Calculated properties

DFT-PBEsol gives ZrGe3O8 in C2/m a calculated minimum vertical band gap of 1.932 eV.
PBE0@PBE predicts that Mg2B2O5 in P-1 has a calculated minimum vertical band gap of 7.813 eV.
DFT-PBE predicts that Al2GaInN4 in P3m1 (+2% (11-20) biaxial strain, out-of-plane dimension fixed) has a calculated minimum vertical band gap of 0.897 eV.
PBE+D3 gives Sr2ZnTeO6 in C2/m a calculated minimum vertical band gap of 1.536 eV. As measured, Sr2ZnTeO6 (C2/m) has a band gap of 4.14 eV (powder, 298 K, diffuse reflectance).
DFT-PBEsol predicts that LaLuY2O6 in I-42m has a calculated minimum vertical band gap of 2.865 eV.
HSE06@PBE predicts that TeZn in P63mc has a calculated minimum vertical band gap of 2.232 eV. Measurements on TeZn (zinc blende, F-43m) find a band gap of 2.25 eV.
PBE0 gives K4PbTe3 in I4/mcm (on the lattice of Tl4PbTe3) a calculated minimum vertical band gap of 1.967 eV.
DFT-PBE gives K2SnSe3 in P-1 a calculated minimum vertical band gap of 1.694 eV.